V2ZrN3 (P4/mmm) by DFT (r2SCAN) => total magnetic moment per atom 0.58 μB per atom
Sr2LaBiO6 (R-3) by DFT (r2SCAN) => harmonic mean of the directional hole effective masses 1.654 m0
Cs2SrCaI6 (Fm-3m) by PET-MAD-S 1.6 (machine-learned potential) => longitudinal sound speed in the polycrystalline material 2.515 km s⁻¹, polycrystalline transverse sound velocity 1.380 km s⁻¹, Debye temperature derived from elastic moduli 124.5 K
ReRhCoSi (F-43m), on the lattice of MnRhCoSi by HISS => wavenumber of the lowest-lying optical phonon at the Brillouin zone centre (negative if imaginary) 225.8 cm-1
InTi2C MAX phase, (10-10) in-plane biaxial strain of +2.4% by hybrid DFT (HSE06) => average DOS within approximately ±0.2 eV of the Fermi level 0.231 states/eV per atom
Ag4CuAl5 (P-6m2) by EAM (force field) (remark: doubtful: it relaxed to a cell whose proportions differ from the given one's by over 8%) => c44 21.38 GPa, Poisson's ratio from the Hill-averaged bulk and shear moduli 0.368, longitudinal sound speed in the polycrystalline material 4.830 km s⁻¹, polycrystalline transverse sound velocity 2.204 km s⁻¹, Debye temperature derived from elastic moduli 291.4 K
tetraarsenic triselenide (R-3m), under 3 GPa by HSE06+D3(BJ) => average volume per atom 20.1 Å³/atom
RuPdNi2Si2 (P4mm) by hybrid DFT (HSE06) => wavenumber of the lowest-lying optical phonon at the Brillouin zone centre (negative if imaginary) 140.5 cm-1
ZnCdYLa (P4mm) by WC => average DOS within approximately ±0.2 eV of the Fermi level 1.063 states/eV per atom, ⟨v_F⟩ 2.333 10⁵ m/s
BaAgInSn2 (Imm2) by hybrid DFT (HSE06) => theoretical bandgap energy 0.00 eV
KClF6 (R-3), uniaxially strained by +2.25% along [11-20], zero transverse strain by DFT (r2SCAN) (remark: without LO-TO splitting) => highest Γ-point phonon frequency 574 cm-1
D022 Ni3V (I4/mmm), uniaxially strained by +1.6% along [001], zero transverse strain by DFT (r2SCAN) => average nearest-neighbor distance 2.468 Å, shortest Ni–neighbor distance in the first coordination shell 2.468 Å, longest center-to-vertex distance in the Ni coordination polyhedron 2.515 Å
lithium tetrafluoroaurate (C2/m) by DFT (r2SCAN) (remark: doubtful: two programs disagree under PBEsol) => lattice parameter c 3.481 Å
VTiHfN3 (P3m1), (0001) in-plane biaxial strain of +1.6% by PET-OMat-S (machine-learned potential) (remark: without LO-TO splitting) => highest Γ-point phonon frequency 554 cm-1
CuLa2LiO2S2 (P-4m2), (100) in-plane biaxial strain of -0.8% by SevenNet-0 (machine-learned potential) => average volume per atom 17.1 Å³/atom
CsFrAt2 (P4/mmm), (001) in-plane biaxial strain of -1.6% by optB86b-vdW => average volume per atom 49.8 Å³/atom
indium oxide (P31c) by WC (remark: doubtful: the gap is so narrow that the bands may be crossed or inverted) => theoretical bandgap energy 0.12 eV; vs lab value: In2O3 (cubic, Ia-3): band gap = 2.8 eV
Co3Ru3MoTi (P-4m2) by DFT-PBEsol => average volume per atom 12.5 Å³/atom
In2BP3 (I-4m2), -1.5% equibiaxial strain in (001), other strain components zero by M11 => theoretical bandgap energy 5.34 eV
Zn2Cd3S4Se (R3m) by MACE-MPA-0 (machine-learned potential) => wavenumber of the lowest-lying optical phonon at the Brillouin zone centre (negative if imaginary) 24.52 cm-1
NiCuTe (F-43m) by DFT-PBEsol (remark: without LO-TO splitting) => highest Γ-point phonon frequency 225 cm-1
Mg4STe3 (Amm2) by DFT (LDA) => average volume per atom 29.4 Å³/atom
Zr2ZnAl (I4/mmm) by AM05 (remark: without LO-TO splitting) => highest Γ-point phonon frequency 322 cm-1
MoB-type tungsten monoboride by OFR2 => theoretical bandgap energy 0.00 eV; vs lab value: band gap = 0 eV (a metal, no gap)